We ran r²SCAN on Cs8TeSe3 (space group Pm) and found that its average volume per atom is 47 Å³ per atom.

We ran r²SCAN+U+rVV10 on V₂MoO₇ (space group Fmmm, no. 69) and found that its average volume per atom is 12 Å³ per atom.

When HgAuBr₃ (space group Cm, no. 8) is calculated with HSE, the theoretical band gap is 2.6 eV.

When KNaSiF₆ (space group P321, no. 150) is calculated with r²SCAN, the average volume per atom is 15 Å³ per atom. Experiment gives KNaSiF6 (Pnma) a volume of 13.94 Å³/atom (diffraction).